Computed values

Ra5Ta4O15 [No. 164]
functional: r²SCAN
E_form: -3.22 eV atom⁻¹

SrGa2Te4 [No. 66]
functional: DD-RSH-CAM with spin-orbit coupling
calculated electronic band gap: 1.11 eV
measured: SrGa2Te4 (I4/mcm): band gap = 0.93 eV (powder, 295 K, diffuse reflectance)

Hf2Mn3Si [No. 194]
functional: r²SCAN
compression modulus: 112 GPa

Y2MnFeO6 [No. 14]
functional: r2SCAN+U
r2SCAN+U BTE phonon MFP at 50% thermal conductivity accumulation at 300 K: 28.6 nm
relative weight of four-phonon processes in the scattering of heat-conducting phonons at 300 K (r2SCAN+U Boltzmann transport): 6.5 %

LiHgI3 [No. 36]
functional: HSE06+D3
volume per atom: 32.7 Å3/atom

orthorhombic perovskite LaYO3
functional: r²SCAN
magnetic moment per atom: 0.00 μB/atom

NiSnF6 [No. 148]
functional: r2SCAN+U, quasi-harmonic to first order
mean linear thermal expansivity α (r2SCAN+U, T = 300 K): 23.4 ppm/°C
r2SCAN+U Grüneisen parameter γ at 300 K: 0.62
r2SCAN+U thermal pressure coefficient at 300 K: 1.61 MPa/K
axial thermal expansivity αa at 300 K using r2SCAN with a Hubbard U correction: 34.8 ppm/°C
αb at 300 K from r2SCAN+U: 34.8 ppm/°C
αc (300 K, r²SCAN+U): 0.5 ppm/°C

ZrGeO4 [I41/a]
functional: PBE0
PBE0 band gap: 6.51 eV

TiNb2C2 [No. 166], spin-orbit: if heavy
functional: linear response in r2SCAN
EPC constant λ: 0.22

Nd3Ga3Al2SnO14 (11-21) surface [No. 150]
functional: r²SCAN
surface formation energy: 1.25 J/m^2

full-Heusler Co2HfSn, gap: HSE06, wavelength: 365, period: 100, width: 30, height: 180
functional: r2SCAN, with independent particles
n_film(365 nm): 3.95
imaginary refractive index k of the film at 365 nm: 2.84

Ti6AlGe [No. 187]
functional: r²SCAN
compression modulus: 128 GPa